First-principles data

| Crystal | Symmetry | Case | Method | Remark | Result | measured |
|---|---|---|---|---|---|---|
| Al2 As3 B1 | I-4m2, no. 119 | - | r²SCAN | - | theoretical lowest direct band-gap energy E_dir 1.161 eV | - |
| Pd2 Ta5 | I4/mmm, no. 139 | - | EAM (force field) | - | atomic volume 17.5 Å³ per atom | - |
| Ag1 Co1 Ga1 Zn1 | F-43m, no. 216 | - | GGA-PBEsol | - | incompressibility 144 GPa | - |
| α-Li₂O | - | - | r²SCAN | - | atomic volume 8.0 Å³ per atom | volume 8.26 Å³/atom (diffraction) |
| 15R-ZnS | R3m, no. 160 | uniaxial strain ε = -3% along [1-100] | GGA-PBEsol | - | atomic volume 19.0 Å³ per atom | unstrained ZnS (15-layer polytype, R3m): volume 19.85 Å³/atom (diffraction) |
| C2 Ge2 Pb5 Sn1 | R3m, no. 160 | - | HSE | - | atomic volume 25.3 Å³ per atom | - |
| Al4PAs3 | C2/m | - | r²SCAN | - | average distance d_avg from Al to the 6 nearest atoms 2.604 Å | - |
| Al2 As2 Ca1 | R-3m, no. 166 | - | GGA-PBEsol | - | arithmetic mean of the Voigt and Reuss shear moduli 39.48 GPa; E_VRH 97.65 GPa; c11 125.0 GPa; c12 30.05 GPa; c13 34.72 GPa; c33 108.2 GPa | - |
| B1 In3 P4 | P-4m2, no. 115 | - | MS0 | - | E_form 0.00 eV per atom | - |
| Ca1 P2 | P2₁/m, no. 11 | - | r²SCAN | without LO-TO splitting | highest optical phonon frequency at Γ 415 1/cm | - |
| AgGaTe2 | I-42d | +3% biaxial strain in the (110) plane, other dimensions held | DFT-LDA | doubtful: the gap is so narrow that the bands may be crossed or inverted | theoretical band gap 0.10 eV | unstrained AgGaTe2 (chalcopyrite, I-42d): band gap 1.32 eV (300 K) |
| Cs3RbCu2P2 | Pm | - | r²SCAN | - | cell parameter a 6.314 Å; b-axis lattice constant 6.239 Å; lattice parameter c 7.013 Å; volumetric mass density 4.342 g/cm^3; mean nearest-neighbour distance 2.893 Å; β (conventional cell) 111.2 ° | - |